DFT results

BaHOI (P6₃mc) by PBEsol => theoretical lowest direct bandgap 3.845 eV
GaS (R-3m) by HSE06+D3(BJ) => theoretical lowest direct bandgap 2.622 eV; vs experiment: GaS (3-layer polytype, R-3m): band gap 2.55 eV (film, room-temperature photoluminescence)
Ba10CaLa (I4/mmm), -1% biaxial strain in the (100) plane by r²SCAN => c 29.92 Å, mass density 3.650 g/cm^3, average nearest-neighbour interatomic distance 4.184 Å, minimum distance from La to its nearest neighbors 4.069 Å, longest La–neighbour distance in the first coordination sphere 4.113 Å, lattice strain perpendicular to the (100) planes 0.420 %
Ag₂InO₄ (I4₁/a) by MACE-MPA-0 (machine-learned potential) => atomic volume 12.4 Å^3/atom
In₂Mg (I4/mcm) by PBEsol => atomic volume 24.4 Å^3/atom
HfNbMo₂N₄ (P3m1) by PBEsol => frequency of the lowest Γ-point optical mode (negative values denote imaginary frequencies) 78.42 cm^-1
Zr4GeC2P (P-6m2) by PBEsol => C33 294.1 GPa, C44 128.9 GPa, VRH Poisson's ratio 0.236, polycrystalline longitudinal elastic wave velocity vl 6.891 km/s, transverse elastic wave velocity in the polycrystal 4.051 km/s, elastic Debye temperature θD 533.0 K
Ti₆TaSiC₄ (P6̄m2) by r2SCAN+rVV10+SOC => atomic volume 12.4 Å^3/atom
NOClF4 (I4cm) by rVV10 => frequency of the lowest Γ-point optical mode (negative values denote imaginary frequencies) 57.19 cm^-1
LaCN2I (P21/m) by r²SCAN => mass density 5.411 g/cm^3, average nearest-neighbour interatomic distance 1.914 Å, a 5.505 Å, unit cell dimension b 4.180 Å, c 8.256 Å, ∠(a, c) of the conventional cell 98.87 deg
1T-Sc₂CCl₂ by HSE06+D3(BJ) => frequency of the lowest Γ-point optical mode (negative values denote imaginary frequencies) 133.2 cm^-1
GaAs (gallium(III) arsenide), uniaxially strained by +3.6% along [111], zero transverse strain by GFN1-xTB (tight binding) => frequency of the lowest Γ-point optical mode (negative values denote imaginary frequencies) 188.9 cm^-1
InAlBAs₃ (Cm) by PET-MAD-S 1.6 (machine-learned potential) => elastic Debye temperature θD 366.2 K
Pd5Hg (Cmmm) by r2SCAN+SOC => atomic volume 15.7 Å^3/atom
Au₂HgGeTe₄ (I4̄2m) by r2SCAN+D3(BJ) (remark: doubtful: it includes the strain energy of another functional's geometry) => enthalpy of formation -0.04 eV per atom
MgCdH2O2F2 (Pm) by mTASK (remark: doubtful) => directionally averaged hole effective mass (harmonic mean) 2.111 mₑ
TaOsRh₂ (C2/m) by optPBE-vdW => atomic volume 15.0 Å^3/atom
Pd₃GeSi₂ (P4/mmm) by r²SCAN => atomic volume 14.8 Å^3/atom
CaSc2ZrO6 (R3), +1.2% shear strain between [11-20] and [0001] by PBEsol => theoretical lowest direct bandgap 4.437 eV
SnBrI₃ (P2₁), at a pressure of 2 GPa by LDA => theoretical lowest direct bandgap 1.348 eV
BaLaCd₂Sn₂ (P3̄m1), fixed BaLaAu₂Sn₂ cell by HSE06 => theoretical band gap 0.00 eV
ordered NaMgP₀.₅Sb₀.₅ (P4mm) by PET-MAD-S 1.6 (machine-learned potential) => Voigt–Reuss–Hill shear modulus 13.58 GPa, Hill Young's modulus EH 34.45 GPa, C11 76.99 GPa, C12 2.40 GPa, C13 8.50 GPa, C33 38.60 GPa
Be₃ZnSe₄ (P4̄3m), at a pressure of 2.5 GPa by r²SCAN => frequency of the lowest Γ-point optical mode (negative values denote imaginary frequencies) 106.1 cm^-1
ordered Zn₀.₅Cd₀.₅Te (Pmn2₁) by SevenNet-0 (machine-learned potential) => atomic volume 34.3 Å^3/atom
SbInSe₂Te (Cm) by r2SCAN+D3(BJ) => enthalpy of formation -0.41 eV per atom
α-tin monoselenide (Pnma) by HSE06 => theoretical lowest direct bandgap 1.333 eV; vs experiment: smallest direct gap 1.07 eV (orthorhombic (GeS-type, Pnma), single crystal, 20 K, photoreflectance)
CdHgSTe (Cm), +2.4% shear strain between [010] and [001] by r²SCAN => energy relative to the unstrained structure 0.832 meV atom⁻¹, τ_shear 0.370 GPa
MgZnS2 (Pmn21) by r²SCAN => mass density 2.911 g/cm^3, average nearest-neighbour interatomic distance 2.361 Å, a 3.940 Å, unit cell dimension b 6.817 Å, c 6.534 Å, mean bond length between the S site and its 4 nearest neighbours 2.395 Å
CoTe (cobalt(II) telluride) (P6₃/mmc), fixed CrTe cell by HSE06 => net spin moment 1.50 μB per atom
Ta₂W₂Co (I4/mmm) by HSE06 (remark: not the ground state) => atomic volume 15.9 Å^3/atom
BaMg₂Si₂ (I4/mmm) by r²SCAN => enthalpy of formation -0.40 eV per atom
Al₆As₅Sb (P3m1) by PBEsol (remark: without LO-TO splitting) => highest optical phonon frequency at Γ 381 cm^-1